Calculated properties

1. B2 AlRu(110) surface, 4.2 Å film: r2SCAN+D3(BJ)+SOC near-Fermi-level density of states (DOS, window half-width ≈ 0.2 eV) 1.355 states/eV per atom
2. SrPdPtAs2 (Cmme), Co substituting for Pt, 1 in 6: SCAN (remark: doubtful: it includes the strain energy of another functional's geometry) substitution energy 1.1 eV
3. CSi(11-20) surface (P3m1, #156), 4.6 Å film: DFT (PBEsol) workfunction 4.9 eV [experiment: CSi (phase not stated): work function 3.5 eV (apparent (Richardson) work function, thermionic emission)]
4. BGaN₄Zn₃ (Cc, #9): DFT (PBEsol) average distance between B and its 4 nearest neighbours 1.643 Å
5. O₂Si (I-4m2, #119), Bi(Si) defect (site 2 of 2), 10% Bi: DFT (PBE) total spin moment per cell 1 Bohr magnetons, maximum local spin moment 0.248 Bohr magnetons
6. ordered Mg₀.₈Zn₀.₂O(001) surface (Immm, #71), 22.1 Å film: DFT (PBE) theoretical minimum direct energy gap 2.060 eV
7. C40 Si₂Ta(0001) surface (P6₄22, #181), 8.7 Å film: DFT-LDA (remark: doubtful: it includes the strain energy of another functional's geometry) surface energy per unit area 2.7 J/m²
8. CNbV(11-20) surface (P3m1, #156), 7.6 Å film: DFT-LDA surface energy per unit area 3.6 J/m²
9. GeLi₆MoO₈ (P2, #3), F(O) defect (next to 5 Li and 1 Mo), 12.5% F: DFT (PBEsol) total spin moment per cell 1 Bohr magnetons, maximum local spin moment 0.768 Bohr magnetons
10. CuInSTe(11-20) surface (R3m, #160), 8.4 Å film: vdW-DF-cx VBM depth below vacuum 4.9 eV
11. BiS₄V (P-6m2, #187), Cd(Bi) defect, 1 in 4: DFT-LDA near-Fermi-level density of states (DOS, window half-width ≈ 0.4 eV) 0.761 states/eV per atom, total spin moment per cell 0.000 Bohr magnetons, maximum local spin moment 0.000 Bohr magnetons
12. ordered Hf₀.₅Ti₀.₅O₂, thin film exposing the (001) face, about 7 Å thick (on the ordered crystal's own axes): TPSS VBM depth below vacuum 7.2 eV
13. Al₄As₃Ga₄P₅ (P1, #1), V(Ga)× defect (site 1 of 4), 32-atom cell: r2SCAN+D3(BJ) maximum local spin moment 0.203 Bohr magnetons
14. o-HfO₂ (Pca2₁, #29): SevenNet-l3i5 (machine-learned potential) atomic volume 11 Å^3/atom [experiment: HfO2 (P21/c): volume 11.53 Å³/atom (diffraction)]
15. O₂SrZr(11-20) surface (R3m, #160), 5.4 Å film: DFT (PBEsol) nearest-neighbor distance averaged over all atoms 2.060 Å, film thickness measured between the outermost atomic centers 3.978 Å, minimum distance between any two atoms 1.897 Å
16. Al₂CoNi(100) surface (P2₁, #4), 13.7 Å film: optB88-vdW (remark: doubtful: it includes the strain energy of another functional's geometry) surface energy per unit area 2.0 J/m²